Computed values

Within EAM (force field), Cu4Al (R-3m) (+3.6% shear strain between [0001] and [11-20]) is found to have a strain energy of 2.487 meV atom⁻¹ and a shear component of the stress tensor of 1.783 GPa.
monoclinic TaV3Co4Ge4 (No. 8) was studied in GGA-PBEsol, where its cell volume per atom equals 12.8 Å3/atom.
Within GGA-PBEsol, orthorhombic Ni3Cu (No. 59) is found to have a lattice parameter along the a axis of 4.054 Å, a cell length b of 4.923 Å, a lattice parameter c of 4.254 Å, a calculated density of 9.371 g/cc and a mean nearest-neighbour distance of 2.446 Å.
Within HSE, tetragonal AISe (+1% biaxial strain in the (110) plane) is found to have a lattice parameter along the a axis of 6.167 Å, a lattice parameter c of 12.02 Å, a calculated density of 5.533 g/cc, a mean nearest-neighbour distance of 2.627 Å, a shortest Ag–neighbor distance in the first coordination shell of 2.682 Å and a longest center-to-vertex distance in the Ag coordination polyhedron of 2.688 Å. Experiment gives unstrained AgInSe2 (chalcopyrite, I-42d) a = 6.102, c = 11.69 Å (298 K) and a density of 5.81 g/cm³ (X-ray).
monoclinic Zn2Al2N2SO (No. 6) (on the lattice of Zn2Ga2N2SO) was studied in HSE, where its calculated band gap Eg equals 2.02 eV.
Within SOGGA, trigonal PdNi6Au3Sn2 (No. 164) (remark: doubtful: it includes the strain energy of another functional's geometry) is found to have a ΔHf of -0.12 eV per atom.
Within HISS, tetragonal UAs2 (uranium diarsenide) (No. 129) (remark: doubtful) is found to have a cell volume per atom of 22.2 Å3/atom. In the lab, UAs2 (P4/nmm) shows a volume of 21.15 Å³/atom (diffraction).
Within N12-SX, tetragonal Ca2Ir4LiSi3 (No. 115) is found to have a calculated band gap Eg of 0.00 eV.
Within HSE06+D3, C11H7N (P21) (at 6 GPa) is found to have a longest center-to-vertex distance in the N coordination polyhedron of 1.155 Å and a (V − V0)/V0 of -22.68 %.
FeAl (Pm-3m) (-1% uniaxial strain along [110]) was studied in SevenNet-l3i5 (machine-learned potential), where its cell volume per atom equals 11.8 Å3/atom. Experiment gives unstrained FeAl (Pm-3m) a volume of 12.32 Å³/atom (diffraction).
rhombohedral Hf2Se3 (No. 148) was studied in GGA-PBEsol, where its cell volume per atom equals 22.1 Å3/atom.
C8H8N18O8 (P-1) (+2% biaxial strain in the (001) plane, other dimensions held) was studied in r2SCAN+D3(BJ), where its calculated direct band gap equals 1.970 eV.
orthorhombic Au2Cu2SnBi (No. 65) was studied in PET-OMat-S (machine-learned potential), where its bulk modulus B equals 89 GPa.
Within MACE-MPA-0 (machine-learned potential), monoclinic lanthanum orthotantalate is found to have a cell volume per atom of 14.0 Å3/atom. In the lab, it shows a volume of 13.58 Å³/atom (diffraction).
tetragonal Pt3Ni4Cu (No. 139) (at 10 GPa) was studied in rMS-RPBEl, where its N(E) within ~0.2 eV of EF equals 1.184 states/eV per atom, its spin polarisation near the Fermi level equals -58.90 % and its largest local magnetic moment (spin contribution) equals 0.730 Bohr magnetons.
trigonal Na2TiF6 (disodium hexafluorotitanate) (No. 162) was studied in r²SCAN, where its cell volume per atom equals 12.6 Å3/atom. Measurements on Na2TiF6 (P-3m1) find a volume of 13.93 Å³/atom (diffraction).
tetragonal SrCaSe4 (No. 125) was studied in GGA-PBEsol, where its C13 equals 24.54 GPa, its C33 equals 82.00 GPa, its C44 equals 28.10 GPa, its median energy of optical transitions equals 4.151 eV, its polycrystalline Poisson's ratio ν (Hill average) equals 0.256 and its polycrystalline longitudinal sound velocity equals 4.252 km/s.
Within GGA-PBEsol, triclinic Be2AlGaSi2N6 (No. 1) is found to have a cell volume per atom of 9.2 Å3/atom.
Within GGA-PBEsol, rhombohedral SrPbF6 (strontium hexafluoroplumbate(IV)) (No. 148) is found to have a ΔHf of -2.67 eV per atom.
Within MACE-MPA-0 (machine-learned potential), Sn4CdSe2Te3 (R3m) (remark: without LO-TO splitting) is found to have a highest Γ-point phonon frequency of 137 cm^-1.
trigonal Hf3SSe2Te3 (No. 156) (+1.6% biaxial strain in the (0001) plane, other dimensions held) was studied in r2SCAN+rVV10, where its calculated band gap Eg equals 0.00 eV.
Cr3Co4Sn2 (P-3m1) was studied in HSE (remark: not the ground state), where its N(E) within ~0.2 eV of EF equals 0.293 states/eV per atom, its spin polarisation near the Fermi level equals 51.26 % and its largest local magnetic moment (spin contribution) equals 3.579 Bohr magnetons.
Cu6Si (R-3m) was studied in HISS+SOC, where its N(E) within ~0.2 eV of EF equals 0.205 states/eV per atom.
Within GGA-PBEsol, BeCdHg4Zn2Te8 (Cm) is found to have a cell volume per atom of 31.1 Å3/atom.
Within GGA-PBEsol, triclinic AlAsO4 (aluminum orthoarsenate) (No. 1) is found to have a cell volume per atom of 15.2 Å3/atom. Experimentally, AlAsO4 (P3121) has a volume of 13.61 Å³/atom (173 K, diffraction).
orthorhombic PtSi4 (No. 68) was studied in SevenNet-l3i5 (machine-learned potential), where its bulk modulus B equals 118 GPa.
Within HSE06+D3, monoclinic C12H6N2O2S (No. 14) (remark: doubtful: the result may have an error that comes from the set-up or the analysis) is found to have a direction-averaged hole mass mh (harmonic mean) of 3.798 m0.
orthorhombic Fe2PtNi9 (No. 65) was studied in GGA-PBEsol, where its longest center-to-vertex distance in the Pt coordination polyhedron equals 2.556 Å.
tetragonal Sr2Cu2HgO2Se2 (No. 139) was studied in MACE-MPA-0 (machine-learned potential), where its cell volume per atom equals 19.2 Å3/atom.
Within PBEsol+DMFT, monoclinic FePtNi4 (No. 12) (+1.8% shear strain between [001] and [010]) is found to have a largest screened d-shell local moment in the paramagnetic phase of 2.590 Bohr magnetons and a largest instantaneous d-shell magnetic moment of 2.804 Bohr magnetons.
monoclinic TaZrW2C4 (No. 10) was studied in HISS, where its cell volume per atom equals 10.8 Å3/atom.
Within r²SCAN, orthorhombic Pb3Zn2Se2Te3 (No. 71) is found to have a cell volume per atom of 28.5 Å3/atom.